MACE-MPA-0+D3(BJ) (machine-learned potential) run on B-type yttria finished: average volume per atom = 13.9 Å3/atom [expt.: Y2O3 (Ia-3): volume 14.87 Å³/atom (diffraction)]
HSE06 run on monoclinic ordered Zn₁.₅Mg₁.₅N₂ (space group P2/m, no. 10) finished: calculated minimum vertical band gap = 1.832 eV
LDA run on trigonal YScIn₂Al₂N₆ (space group P3m1, no. 156), ε_[0001] = +1%, uniaxial finished: calculated E_gap = 1.32 eV
r2SCAN run on orthorhombic TaVN₂ (space group Amm2, no. 38), (001) in-plane biaxial strain of +0.8% finished: average volume per atom = 9.9 Å3/atom
AM05 run on Hf3NbO8 (space group I-42m) (remark: doubtful) finished: density of states within about 0.4 eV of the Fermi energy = 0.338 states/eV per atom
PBE run on Bi3Pb (space group Cm) (remark: doubtful) finished: mean carrier speed at the Fermi energy = 7.540 10⁵ m/s
r2SCAN run on LiH2OCl (space group Cmcm), +1.5% biaxial strain in the (100) plane, other dimensions held finished: average electron effective mass = 0.47 m_e
r2SCAN run on orthorhombic ordered Hf₀.₂₅Ti₀.₇₅Si (space group Pmn2₁, no. 31), ordered, space group Pmn21, 40% unlike pairs finished: density = 5.880 g/cm3, average nearest-neighbor distance = 2.497 angstrom, cell length a = 3.667 angstrom, unit cell dimension b = 13.22 angstrom, cell length c = 5.059 angstrom
PBE run on rhombohedral KGdSeTe (space group R3m, no. 160), (0001) in-plane biaxial strain of +2.25% finished: total magnetic moment per atom = 1.75 μ_B/atom
PBEsol run on L12 TiZn₃, ε_[110] = +2%, uniaxial finished: density of states within about 0.2 eV of the Fermi energy = 0.723 states/eV per atom, mean carrier speed at the Fermi energy = 3.628 10⁵ m/s, energy difference ΔE with respect to the unstrained lattice = 0.941 meV per atom, σ_uniaxial (tensile > 0) = 1.387 GPa
PBEsol run on hexagonal ZrSi (zirconium monosilicide) (space group P6₃/mmc, no. 194), (0001) in-plane biaxial strain of -0.8% finished: average volume per atom = 19.9 Å3/atom [expt.: unstrained ZrSi (Cmcm): volume 17.49 Å³/atom (diffraction)]
LDA run on cubic AlN (aluminum nitride) (space group F4̄3m, no. 216) finished: calculated minimum vertical band gap = 4.165 eV [expt.: AlN (F-43m): smallest direct gap 5.93 eV (film, spectroscopic ellipsometry)]
r2SCAN+D3(BJ)-ATM run on hexagonal ordered W₀.₅Mo₀.₅SSe (space group P6̄m2, no. 187) finished: formation energy = -0.86 eV/atom
mBJ run on orthorhombic GeSi₂O₆ (space group C222, no. 21) (remark: doubtful) finished: hole effective mass mh* harmonically averaged over directions = 4.275 m_e
PBEsol run on hexagonal NbS (niobium monosulfide) (space group P6̄m2, no. 187) finished: average volume per atom = 15.1 Å3/atom [expt.: volume 15.55 Å³/atom (diffraction)]
PBE+U run on K2B2VO6 (space group R-3m) finished: formation energy = -2.59 eV/atom
LDA run on trigonal ordered GaP₀.₅Sb₀.₅ (space group P3m1, no. 156), at p = 3 GPa finished: lowest q = 0 optical phonon frequency ν_opt (minus sign if imaginary) = 42.25 cm-1
LDA run on orthorhombic ordered Sn₀.₅Si₀.₅O₂ (space group Cmmm, no. 65) finished: calculated minimum vertical band gap = 2.062 eV
LDA run on 3R-cuprous aluminate finished: single-crystal elastic constant C33 = 636.8 GPa, single-crystal elastic constant C44 = 40.53 GPa, Hill-averaged Poisson ratio = 0.305, longitudinal wave velocity of the polycrystalline aggregate = 7.705 km s⁻¹, isotropic aggregate VS = 4.081 km s⁻¹, Debye temperature ΘD from the average sound velocity = 637.7 K
EAM (force field) run on monoclinic PtPdAu₂ (space group P2/m, no. 10), ε_[100] = -1.5%, uniaxial finished: energy difference ΔE with respect to the unstrained lattice = 1.076 meV per atom, σ_uniaxial (tensile > 0) = -1.472 GPa
PBE run on CuAu-ordered GaP₀.₅As₀.₅, (100) in-plane biaxial strain of +1% (remark: without LO-TO splitting) finished: top zone-centre optical mode = 326 cm-1
SCAN run on theta-aluminum oxide, (001) plane strained biaxially by +1.6%, remaining dimensions unchanged finished: hole effective mass mh* harmonically averaged over directions = 4.275 m_e
GW (G0W0@PBEsol) run on rhombohedral ordered Mg₀.₅Zn₀.₅O (space group R3m, no. 160), (0001) in-plane biaxial strain of +1.5% finished: calculated E_gap = 3.17 eV [expt.: Mg0.5Zn0.5O (alloy, P63mc): band gap 4.5 eV (film)]
r2SCAN run on hexagonal LiPbSi (space group P6₃/mmc, no. 194) finished: calculated E_gap = 0.00 eV
rev-vdW-DF2 run on cubic MoC (molybdenum monocarbide) (space group F4̄3m, no. 216) finished: density of states within about 0.2 eV of the Fermi energy = 0.636 states/eV per atom, mean carrier speed at the Fermi energy = 3.764 10⁵ m/s
SCAN run on trigonal TiSi₅C₆ (space group P3m1, no. 156) (remark: doubtful: it includes the strain energy of another functional's geometry) finished: formation energy = -0.28 eV/atom
PBE run on monoclinic Ge₃Sc₂Se₃Te₃ (space group C2/m, no. 12), ε_[001] = +0.8%, uniaxial finished: energy difference ΔE with respect to the unstrained lattice = 0.341 meV per atom, σ_uniaxial (tensile > 0) = 0.519 GPa
PBE run on HfTi2N3 (space group I4/mmm) finished: cell length a = 3.094 angstrom, cell length c = 13.15 angstrom, density = 8.343 g/cm3, average nearest-neighbor distance = 2.110 angstrom
HSEsol run on HfS₂ (hafnium disulfide), two-dimensional crystal finished: calculated minimum vertical band gap = 2.930 eV
PBE run on tetragonal CaLaAlO₄ (space group I4mm, no. 107) finished: average electron effective mass = 0.69 m_e
r2SCAN run on monoclinic ordered W₀.₅Mo₀.₅N (space group Cc, no. 9), (001) plane strained biaxially by -3%, remaining dimensions unchanged finished: average nearest-neighbor distance = 2.125 angstrom, shortest N–neighbor distance in the first coordination shell = 2.116 angstrom, distance from N to its farthest first-shell neighbor = 2.197 angstrom
rSCAN run on trigonal CoNiIn (space group P3m1, no. 156) finished: total magnetic moment per atom = 0.56 μ_B/atom